[DFT-r2SCAN] tetragonal TiPd2Cu (I4/mmm, no. 139): V/N = 14.1 A^3/atom
[DFT-r2SCAN] tetragonal Pr5B2C5 (P4/ncc, no. 130): V/N = 17.4 A^3/atom; vs expt.: volume 16.31 Å³/atom (293 K, diffraction)
[DFT-r2SCAN] orthorhombic Co6Ga5Al (Cmmm, no. 65): V/N = 11.6 A^3/atom
[r2SCAN+rVV10] orthorhombic RbLuBeSe3 (Cmcm, no. 63): V/N = 26.1 A^3/atom
[r2SCAN+rVV10] monoclinic C16H14CdN4O2Se2 (P2_1/c, no. 14): V/N = 11.6 A^3/atom
[DFT-r2SCAN] rhombohedral Ac2SeF4 (R-3m, no. 166): V/N = 18.5 A^3/atom
[DFT-r2SCAN] beta-Ti3Au (Pm-3n, no. 223): V/N = 16.4 A^3/atom; vs expt.: volume 16.54 Å³/atom (diffraction)
[DFT-r2SCAN] tetragonal Sr2TaIr4Ge3 (P-4m2, no. 115): V/N = 19.2 A^3/atom
[r2SCAN+rVV10] monoclinic In2SnSbTe4 (P2/m, no. 10): V/N = 30.8 A^3/atom
[r2SCAN+rVV10] tetragonal NH4AlBr4 (I4_1/a, no. 88): V/N = 20.4 A^3/atom
[DFT-r2SCAN] RhGaSb (F-43m): V/N = 19.2 A^3/atom
[DFT-r2SCAN] LaZr2Ag (P4mm): V/N = 25.0 A^3/atom
[DFT-r2SCAN] tetragonal YRh2P2 (P4/nmm, no. 129): V/N = 15.9 A^3/atom
[DFT-r2SCAN] tetragonal Hf4IrPd (P4/mcc, no. 124): V/N = 19.7 A^3/atom
[DFT-r2SCAN] tetragonal La2Rh2AsPO2 (P4mm, no. 99): V/N = 17.9 A^3/atom
[DFT-r2SCAN] rhombohedral Sc8Ge3SeS4 (R-3m, no. 166): V/N = 19.4 A^3/atom
[DFT-r2SCAN] V6SiSb (Pm-3): V/N = 13.8 A^3/atom
[r2SCAN+rVV10] Rb5GaI6 (C2/m): V/N = 46.2 A^3/atom
[DFT-r2SCAN] La2PN4 (Pnma): V/N = 14.1 A^3/atom
[r2SCAN+U] monoclinic Li4Mn3Fe3Te2O16 (Cm, no. 8): V/N = 10.7 A^3/atom
[DFT-r2SCAN] orthorhombic LiY(CN2)2 (Pbcn, no. 60): V/N = 13.1 A^3/atom
[DFT-r2SCAN] orthorhombic AcRu2B2 (Fddd, no. 70): V/N = 15.7 A^3/atom
[DFT-r2SCAN] hexagonal Zr4Ti3 (P6_3/m, no. 176): V/N = 20.8 A^3/atom
[r2SCAN+rVV10] triclinic AgPSe4 (P-1, no. 2): V/N = 28.4 A^3/atom
[DFT-r2SCAN] tetragonal Sc3MnNi2 (P4/mmm, no. 123): V/N = 16.8 A^3/atom
[DFT-r2SCAN] monoclinic La2Cu7Ga3 (P2/m, no. 10): V/N = 16.4 A^3/atom
[DFT-r2SCAN] rhombohedral BaPdCuIn (R3m, no. 160): V/N = 25.8 A^3/atom
[DFT-r2SCAN] Cu2MnAl Heusler alloy: V/N = 12.9 A^3/atom; vs expt.: volume 13.17 Å³/atom (diffraction)
[r2SCAN+rVV10] trigonal CsRb2I3 (P-3m1, no. 164): V/N = 51.2 A^3/atom
[r2SCAN+U] trigonal CrPaZrO6 (P-31c, no. 163): V/N = 12.4 A^3/atom
[DFT-r2SCAN] orthorhombic Ca5PdAg2 (Pbam, no. 55): V/N = 28.9 A^3/atom
[DFT-r2SCAN] MnAl5 (Pmma): V/N = 15.3 A^3/atom